ZrCuSi (P-6m2) by SevenNet-0 (machine-learned potential) -> c44 52.08 GPa, maximum zone-centre phonon frequency ω_max of the modelled cell 336.1 cm⁻¹, ν (Hill average) 0.339, longitudinal acoustic velocity (polycrystalline average) 5.383 km/s, polycrystalline transverse sound velocity 2.657 km/s, Debye temperature from elastic wave velocities 352.5 K
Ga4AlN2As3 (R3m), +0.5% biaxial strain in the (0001) plane by DFT-r2SCAN -> density of states N(E) averaged over approximately EF ± 0.2 eV 0.091 states/eV per atom, strain energy 0.517 meV atom⁻¹, mean biaxial stress (tension positive) 0.911 GPa
Y3Sc2InN6 (Cmmm) by PET-OMAD-S (machine-learned potential) -> average volume per atom 13.1 Å³ per atom
Sc4NbTe4 (C2/m) by OFR2 (remark: doubtful: it includes the strain energy of another functional's geometry) -> formation enthalpy -0.91 eV atom⁻¹
Mg4TiSiO8 (F-43m) by PET-OMAD-S (machine-learned potential) -> polycrystalline transverse sound velocity 5.194 km/s, Debye temperature from elastic wave velocities 797.4 K
orthorhombic SrSnZnSb2 (#36) by vdW-DF3-opt2 -> formation enthalpy -0.43 eV atom⁻¹
ε-Ag3Sn (#59), -1% biaxial strain in the (001) plane by MACE-MPA-0 (machine-learned potential) -> lowest q = 0 optical phonon frequency ν_opt (minus sign if imaginary) 50.94 cm⁻¹
tetragonal Zr2HfIn3 (#123) by PET-OMAD-S (machine-learned potential) -> G_VRH 47.10 GPa, VRH-averaged elastic modulus E 122.0 GPa, c11 154.4 GPa, c12 64.78 GPa, c13 77.47 GPa, c33 141.9 GPa
tetragonal TiTaNbAl5 (#123) by DFT-PBEsol (remark: without LO-TO splitting) -> ω_max(Γ) 332 cm⁻¹
tetragonal MoNi2Al (#123) by DFT-r2SCAN (remark: without LO-TO splitting) -> ω_max(Γ) 336 cm⁻¹
hexagonal MoN2 (#187), -3% biaxial strain in the (0001) plane by DFT-r2SCAN -> ε⊥ (normal to the (0001) plane) 1.206 %
cubic TlAt (#225) by DFT-PBEsol -> computed band gap 1.30 eV
Ni2B (I4/mcm), at 3 GPa by DFT (LDA) -> density of states N(E) averaged over approximately EF ± 0.2 eV 0.600 states/eV per atom
rhombohedral ordered ZnSn0.5Si0.5O3 (#146) by r²SCAN+rVV10 -> average volume per atom 10.0 Å³ per atom
LiAgGa2S4 (I-42m), +2.4% biaxial strain in the (001) plane, other dimensions held by DFT-r2SCAN -> strain energy 9.784 meV atom⁻¹, mean biaxial stress (tension positive) 3.000 GPa
rhombohedral ordered TiPtGe0.5Si0.5 (#160), -1% biaxial strain in the (0001) plane by DFT-r2SCAN -> static εr 21.7
cubic HfIrCu4 (#216) by WC -> density of states N(E) averaged over approximately EF ± 0.2 eV 0.739 states/eV per atom
LiCu2AsS4 (I-42m) by SevenNet-0 (machine-learned potential) -> c44 18.45 GPa, ν (Hill average) 0.371, longitudinal acoustic velocity (polycrystalline average) 4.258 km/s, polycrystalline transverse sound velocity 1.927 km/s, Debye temperature from elastic wave velocities 241.2 K
cubic HfFeIrAl (#216) by HISS (remark: doubtful) -> electron effective mass m* 0.95 m₀
MgInZr8Ag2 (I4/mmm) by DFT-r2SCAN -> computed band gap 0.00 eV
In3Ga2AlP6 (P-4m2) by DFT (LDA) -> average volume per atom 22.2 Å³ per atom
TaNi (P4/mmm), on the lattice of TaPd by DFT-HSE06 -> total magnetic moment per atom 0.25 μ_B/atom
tetragonal NaIn3P2Te2 (#115) by DFT-PBEsol (remark: doubtful: the cell is unstable against strain in DFT) -> c11 72.56 GPa, c12 14.51 GPa, c13 28.71 GPa, c33 57.30 GPa, c44 -6.57 GPa
rhombohedral NiYScSiO6 (#146) by DFT-PBEsol -> average volume per atom 9.9 Å³ per atom
rhombohedral In7P6Sb (#160), +3% shear strain between [1-100] and [11-20] by PBE0+SOC -> computed Eg (direct) 0.395 eV, strain energy 3.007 meV atom⁻¹, tangential stress 1.183 GPa
rhombohedral TaW6 (#166) by DFT-r2SCAN -> intrinsic resistivity at 300 K 4.9 uOhm cm
tetragonal LaAgO (#129) by DFT-HSE06 -> formation enthalpy -2.05 eV atom⁻¹
SrIn2O4 (Pnma), +2.4% uniaxial strain along [001] by DFT-PBEsol -> strain energy 4.121 meV atom⁻¹, uniaxial stress (tension positive) 4.182 GPa
monoclinic ordered Mg0.5Hg0.5S0.5Se0.25Te0.25 (#8) by SG4 -> polycrystalline transverse sound velocity 1.549 km/s, Debye temperature from elastic wave velocities 173.3 K
Sr2InSbO6 (C2/m) by DFT-PBEsol -> computed band gap 1.85 eV [experimental value: Sr2InSbO6 (P21/c): band gap = 4.2 eV (powder, diffuse reflectance)]
GaB2As3 (Imm2) by DSH -> computed band gap 1.12 eV
trigonal Ni2CuIn3 (#164) by PET-OMat-S (machine-learned potential) -> average volume per atom 16.0 Å³ per atom